First-principles data

| Compound | Space group | Case | Theory | Average volume per atom [Å3/atom] | experiment |
|---|---|---|---|---|---|
| AlB2-type HfB₂ | P6/mmm | - | PET-OMAD-S (machine-learned potential) | 10 | volume 9.90 Å³/atom (diffraction) |
| Rh₁₀ScZr | C2/m | -0.75% uniaxial deformation along [100] | r2SCAN | 15 | - |